Calculated properties

compound & space group & case & method & remark & result & experiment \\
\hline
W$_2$CSi & #187 & - & DFT-r2SCAN & - & density of states within about 0.2 eV of the Fermi level 0.290 states/eV per atom; mean Fermi velocity 5.147 10⁵ m/s; shear modulus (Hill average) 180.6 GPa; Young's modulus (Hill average) 450.8 GPa; elastic constant C11 462.2 GPa; elastic constant C12 179.9 GPa & - \\
Al$_7$InP$_6$As$_2$ & #5 & - & B3LYP & - & computed widest gap near the Fermi level 2.936 eV; computed gap between filled and empty levels 2.936 eV & - \\
Hf2Zr2C3N & C2/m & Nb substituting for Zr, under +0.8% of biaxial strain in the (10-10) plane (on the ordered crystal's own axes), 25% Nb & DFT-PBE & - & density of states within about 0.4 eV of the Fermi level 0.250 states/eV per atom & - \\
vulcanite (CuTe) & - & 2D sheet, 1-layer & PBE+D3 & - & density of states within about 0.2 eV of the Fermi level 0.345 states/eV per atom & - \\
CoNiAl$_2$(110) slab & #123 & d$_{slab}$ = 4.0 Å & MACE-MPA-0 (machine-learned potential) & - & surface energy 1.9 J/m2 & - \\
alpha-CuInSe$_2$(110) slab & - & d$_{slab}$ = 8.3 Å & HSE06+D3(BJ)-ATM & - & ionization energy 5.7 eV & CuInSe2 (I-42d): ionisation energy = 5.65 eV (single crystal, (011) face, photoelectron spectroscopy) \\
zinc-blende CdO & - & - & DFT-r2SCAN & - & bulk modulus 108 GPa & CdO (Fm-3m): bulk modulus = 140 GPa \\
Pb$_4$SSe$_3$ & #123 & - & mBJ & - & computed widest gap near the Fermi level 0.970 eV; computed gap between filled and empty levels 0.970 eV & - \\
perovskite LaScO$_3$ & - & - & DFT-PBEsol & - & computed smallest direct gap 3.935 eV & band gap = 6.0 eV (onset of optical conductivity) \\
NbAl$_{12}$(001) slab & #204 & d$_{slab}$ = 7.6 Å & optB88-vdW & - & work function 4.4 eV & - \\
AgAl(11-20) slab & #187 & d$_{slab}$ = 4.5 Å & DFT-PBEsol & - & computed band gap 0.0 eV & - \\
YVSi$_2$(110) slab & #26 & d$_{slab}$ = 9.2 Å & DFT-PBE & - & work function 3.9 eV & - \\
alpha′-Ga$_2$S$_3$(010) slab & #9 & d$_{slab}$ = 9.6 Å & HSE06@PBE & - & computed band gap 3.0 eV & bulk Ga2S3 (Cc): band gap = 3.2 eV \\
BaSi & Cmcm & (100) surface, 9.9 Å film & DFT-PBEsol & - & work function 2.7 eV & - \\
KHS & P21/m & (010) surface, 12.2 Å film & DFT-HSE06 & - & computed band gap 4.2 eV & - \\
Ga$_3$AlP$_3$As(010) slab & #8 & d$_{slab}$ = 7.9 Å & DFT-PBE & - & electron affinity 4.1 eV & - \\
low cristobalite (SiO$_2$) & - & (001) surface, d$_{slab}$ = 7.0 Å & PBE+rVV10L & - & computed smallest direct gap 3.493 eV & bulk SiO2 (P42/mnm): optical gap = 8.75 eV (single crystal, 290 K, optical absorption threshold) \\
SnGe$_2$SSe$_2$(11-20) slab & #156 & d$_{slab}$ = 5.9 Å & r2SCAN+rVV10 & doubtful: it includes the strain energy of another functional's geometry & surface energy 0.5 J/m2 & - \\
AuCu$_4$(10-11) slab & #166 & d$_{slab}$ = 9.2 Å & DFT (LDA) & - & density of states within about 0.2 eV of the Fermi level 0.299 states/eV per atom & - \\
rock-salt SrS(001) slab & - & d$_{slab}$ = 9.0 Å & DFT-r2SCAN & - & ionization energy 4.7 eV & - \\
YAlO$_3$ & #167 & - & HSE06@PBE & - & computed band gap 7.0 eV & - \\
LaAuAl$_3$ & #107 & - & DFT-PBEsol & - & lattice constant a 4.350 Å; lattice constant c 10.80 Å & a = 4.366 Å (295 K) \\
chalcopyrite ZnGeAs2 & I-42d & (110) surface, 6.1 Å film & DFT-PBE & - & ionization energy 5.0 eV & - \\
PdNi & #166 & indium-for-palladium substitution (In$_{Pd}$), In doping level: 6.25% & DFT-PBE & - & density of states within about 0.4 eV of the Fermi level 1.384 states/eV per atom; spin polarisation near the Fermi level -59.31 %; largest spin moment on one atom 0.818 μB & - \\
AlInSb$_2$ & #115 & - & DFT (LDA) & - & energy of mixing from InSb and AlSb in the F-43m structure 6.130 meV/atom & - \\
NbWTe4 & P-6m2 & neutral H interstitial (H_{i}), 24-atom supercell, elemental reference states & rev-vdW-DF2 & - & formation energy -0.9 eV & - \\
SnGeSSe & Pmc21 & - & HSE06@PBE & - & computed smallest direct gap 1.380 eV & - \\
RuPd$_2$NiGe$_2$ & #115 & - & DFT-PBEsol & - & density of states within about 0.2 eV of the Fermi level 0.790 states/eV per atom & - \\
BiSbBr6 & - & sheet & DFT-PBE & - & formation energy -0.8 eV/atom & - \\
L12 TaCo$_3$(111) slab & - & d$_{slab}$ = 10.4 Å & DFT-PBE & doubtful: it includes the strain energy of another functional's geometry & surface energy 2.8 J/m2 & - \\
antifluorite Rb$_2$Se(111) slab & - & d$_{slab}$ = 18.4 Å & r2SCAN+rVV10 & doubtful: it includes the strain energy of another functional's geometry & surface energy 0.2 J/m2 & - \\
NaLiO & P63/mmc & neutral Li vacancy, 24-atom cell, from the pure elements & rSCAN & doubtful: it includes the strain energy of another functional's geometry & formation energy 3.4 eV & - \\